DFT results

* cinnabar (mercuric sulfide) [P3221], -1.5% isotropic strain within the (10-10) plane: PBEsol+D3(BJ) lowest optical phonon at the zone centre (negative if imaginary) 51.85 cm⁻¹
* SnHfSSe3 [P3m1]: HSE06@PBE computed smallest direct gap 1.970 eV
* HfSSe [P3m1], +1.5% uniaxial strain along [0001]: PBE+D3(BJ) energy relative to the unstrained cell 0.549 meV/atom, uniaxial stress, positive in tension 0.582 GPa
* MoSe2 (molybdenum diselenide), 2D sheet, strained -1% along both in-plane axes: MACE-MPA-0+D3(BJ) (machine-learned potential) (remark: without LO-TO splitting) highest zone-center phonon 341 cm⁻¹
* WSnO5 [Pm], +0.75% isotropic strain within the (010) plane: r2SCAN volume 13.8 Å³ per atom
* Ru6Ta5Ti [P2/m], -2% isotropic strain within the (010) plane: PBE volume 15.4 Å³ per atom
* tausonite (STO), +2% [110] uniaxial strain, lateral dimensions fixed: PBEsol (remark: without LO-TO splitting) highest zone-center phonon 522 cm⁻¹; vs experiment: unstrained SrTiO3 (cubic perovskite, Pm-3m): highest zone-centre phonon 544 cm⁻¹ (single crystal, 300 K, infrared ellipsometry)
* Sr2ZrSnO6 [I4/m], -1.6% biaxial strain in the (100) plane: rigid-ion Morse (force field) volume 13.5 Å³ per atom
* L12 MnPt3: PBEsol magnetic moment 1.04 μB per atom; vs experiment: saturation moment per atom 1.03 μB (Cu3Au type, 77 K)
* GaAlO3 [Cc]: PBE density 3.636 g/cm³, mean distance to the nearest neighbour 1.806 Å, lattice constant a 9.459 Å, lattice constant b 5.835 Å, lattice constant c 5.204 Å, β of the conventional cell 113.0 °
* scheelite lanthanum niobate, +3% isotropic strain within the (001) plane: PBEsol volume 14.3 Å³ per atom; vs experiment: unstrained LaNbO4 (C2/c): volume 13.85 Å³/atom (diffraction)
* BiSb3Te6 [R3m]: PET-OMat-S+D3(BJ) (machine-learned potential) volume 32.4 Å³ per atom
* Mn3NiN (manganese nickel nitride) [Pm-3m]: rSCAN density of states within about 0.2 eV of the Fermi level 1.228 states/eV per atom
* NaBiS2 (sodium bismuth sulfide) [P4/mmm], 2 GPa: r2SCAN change in volume -2.974 %
* Ni5Pt3CoFe3 [Pmm2]: LDA (remark: doubtful: it includes the strain energy of another functional's geometry) formation energy -0.11 eV per atom
* SrBi2Ta2O9 [I4/mmm], -3% biaxial strain in the (001) plane: PBEsol (remark: doubtful: two programs disagree under PBEsol) energy relative to the unstrained cell 28.23 meV/atom
* AlBaSi [P-6m2]: PBEsol lowest optical phonon at the zone centre (negative if imaginary) 114.5 cm⁻¹
* CrV2Ca2O8 [C2/m]: r2SCAN magnetic moment 0.31 μB per atom
* CdCaAsI [Pmm2], 1 GPa: r2SCAN lattice constant a 4.592 Å, lattice constant b 4.829 Å, lattice constant c 6.681 Å, density 3.971 g/cm³, mean distance to the nearest neighbour 2.740 Å, mean distance from the I site to its 4 nearest neighbours 3.144 Å
* PdCoGe2 [P21], -3% isotropic strain within the (001) plane: PBEsol lattice constant a 4.617 Å, lattice constant b 4.584 Å, lattice constant c 5.226 Å, density 9.328 g/cm³, mean distance to the nearest neighbour 2.386 Å, shortest distance from Pd to its first shell of neighbours 2.459 Å
* FeSi2 [P4/mmm], +1.5% uniaxial strain along [100], other dimensions held: PBE (remark: doubtful: differences from other cells or methods may come from unequal k-meshes, smearings or other settings; without LO-TO splitting) highest zone-center phonon 533 cm⁻¹
* Ge4Si5C5 [Cm], uniaxial [100] strain of -2.4%: LDA density of states within about 0.4 eV of the Fermi level 0.100 states/eV per atom
* Li3SbO4 (lithium orthoantimonate) [P-43m]: LDA volume 18.4 Å³ per atom; vs experiment: Li3SbO4 (P2/c): volume 9.49 Å³/atom (293 K, diffraction)
* WMoSe4, sheet, +1% biaxial strain in its plane: MACE-MPA-0 (machine-learned potential) energy relative to the unstrained cell 2.990 meV/atom, mean in-plane stress, positive in tension 1.462 N/m
* monoclinic sodium hydroxide: PBEsol (remark: without LO-TO splitting) highest zone-center phonon 3673 cm⁻¹
* ZnMgO2 [P3m1], -1% isotropic strain within the (0001) plane: HSE06@PBE computed band gap 3.30 eV; vs experiment: ZnMgO2 (alloy, P63mc): band gap 4.5 eV (film)
* FeSrCO2 [P4/mmm], uniaxial [001] strain of +1.5%: PBEsol magnetic moment 0.35 μB per atom
* calcium acetylide-III: PET-MAD-S 1.6 (machine-learned potential) formation energy -0.21 eV per atom; vs experiment: CaC2 (C11, I4/mmm): formation enthalpy -59.8 kJ/mol (298 K)
* WGeO4 [Pnna]: PBE electron effective mass 2.65 electron masses
* ZnSiO3 [Cm], +2% biaxial strain in the (001) plane: PBEsol electron effective mass 0.30 electron masses
* La2FeTiS6 [Fm-3m], at 6 GPa: PBE (remark: doubtful) density of states within about 0.2 eV of the Fermi level 0.202 states/eV per atom
* 4H-Ag [P63/mmc]: PBE density of states within about 0.2 eV of the Fermi level 0.278 states/eV per atom, mean Fermi velocity 13.64 10⁵ m/s